In₈Te₂Se₃S₃ [#156] by PET-MAD-S 1.6+D3(BJ) (machine-learned potential) → incompressibility 29 GPa
AsSbSe₃, two-dimensional (2D) nanosheet by rev-vdW-DF2 (remark: doubtful) → CBM depth below vacuum 4.83 eV
21R-SiC, ε_biax = +1% in the (0001) plane by DFT-PBEsol → perpendicular strain ε⊥ along the (0001) normal -0.206 %
ZnGeCl6 [R-3], on the lattice of ZnSnCl6 by DFT-PBE → minimum optical phonon frequency ω_min at the Γ point (imaginary modes negative) -50.85 cm^-1, average high-frequency dielectric constant 4.726, static refractive index n(0) averaged over directions 2.174
Li2InPb [Fm-3m] by DFT-PBEsol → G_VRH 18.02 GPa, Young's modulus E in the Hill approximation 46.76 GPa, elastic stiffness constant C11 48.65 GPa, elastic stiffness constant C12 33.34 GPa, elastic stiffness constant C44 31.58 GPa, Poisson's ratio (Voigt–Reuss–Hill average) 0.297
InBSb₂ [#160] by DFT-PBE → elastic stiffness constant C13 36.63 GPa, elastic stiffness constant C33 113.3 GPa, elastic stiffness constant C44 23.29 GPa, Poisson's ratio (Voigt–Reuss–Hill average) 0.312, Vickers hardness HV from an empirical formula 3.218 GPa, polycrystalline longitudinal sound velocity 3.690 km/s
Zn₃SSeTe [#156] by DFT-HSE06 → theoretical minimum direct band gap 1.304 eV
CoPt₂NiSi₄ [#6] by MACE-MPA-0 (machine-learned potential) → incompressibility 176 GPa
V₂O₅ [#59], -1% strain applied along the [100] axis by PET-OMAD-S (machine-learned potential) (remark: doubtful: it relaxed to a cell whose proportions differ from the given one's by over 8%) → V/N 12.8 Å^3/atom [observed: unstrained V2O5 (Pmmn): volume 12.91 Å³/atom (diffraction)]
Hf₂Ti₅N₇ [#12], C2/m-ordered, unlike-pair fraction 52% by PET-OMat-S (machine-learned potential) → minimum optical phonon frequency ω_min at the Γ point (imaginary modes negative) 117.9 cm^-1
WMo₂C₃ [#187], -1% strain applied along the [11̄00] axis by DFT-PBEsol → density of states within about 0.2 eV of the Fermi energy 0.195 states/eV per atom, elastic strain energy 2.122 meV per atom, uniaxial stress (tension positive) -6.082 GPa
GaAlBN₃ [#156], at a pressure of 12 GPa by PET-MAD-S 1.6 (machine-learned potential) → V/N 8.8 Å^3/atom
Zr₃Sc [#221] by MACE-MPA-0 (machine-learned potential) → V/N 23.1 Å^3/atom
LiCoNbO₄ [#95] by DFT-r2SCAN → net spin moment 0.00 Bohr magnetons per atom
CaPbHf₂O₆ [#38], at a pressure of 10 GPa by HSE06@PBE → theoretical minimum direct band gap 4.096 eV
PbBi₂TiO₆ [#146] by MACE-MPA-0+D3(BJ) (machine-learned potential) → G_VRH 14.58 GPa, Young's modulus E in the Hill approximation 41.18 GPa, elastic stiffness constant C11 147.3 GPa, elastic stiffness constant C12 129.7 GPa, elastic stiffness constant C13 54.95 GPa, elastic stiffness constant C33 64.64 GPa
AsTaTe₄ [#65], at a pressure of 1 GPa by DFT-PBE → density of states within about 0.2 eV of the Fermi energy 0.391 states/eV per atom
LuRuB [#189], ε_biax = +1% in the (0001) plane by PET-OMAD-S (machine-learned potential) → elastic strain energy 2.162 meV per atom, average in-plane normal stress (+ tensile, − compressive) 2.580 GPa
BaSrTi₂O₆ [#38], ε_biax = +3% in the (001) plane by DFT-r2SCAN (remark: without LO-TO splitting) → maximum zone-center phonon frequency (no LO-TO splitting) 638 cm^-1
Sn₃GeO₈ [#71], +1.5% strain applied along the [010] axis by PET-MAD-S 1.6 (machine-learned potential) → V/N 11.5 Å^3/atom
Co₂AgCu₂ [#12], +2% strain applied along the [001] axis by DFT-PBEsol → a-axis lattice constant 8.102 angstrom, length of lattice vector b 3.443 angstrom, c 5.960 angstrom, density ρ 9.635 g/cc, mean nearest-neighbour (NN) spacing 2.476 angstrom, shortest Co–X distance (X in the first shell) 2.430 angstrom
NbPI [P-6m2] by PBE+D3(BJ) → density ρ 6.391 g/cc, mean nearest-neighbour (NN) spacing 2.663 angstrom, a-axis lattice constant 3.475 angstrom, c 12.46 angstrom, avg. NN distance at the I site (3 neighbors) 2.818 angstrom
HfSnS₄ [#166] by DFT (LDA) (remark: doubtful: it includes the strain energy of another functional's geometry) → formation energy per atom -0.80 eV/atom
Ba₂CaTeO₆ [#87] by GLLB-SC → theoretical minimum direct band gap 6.308 eV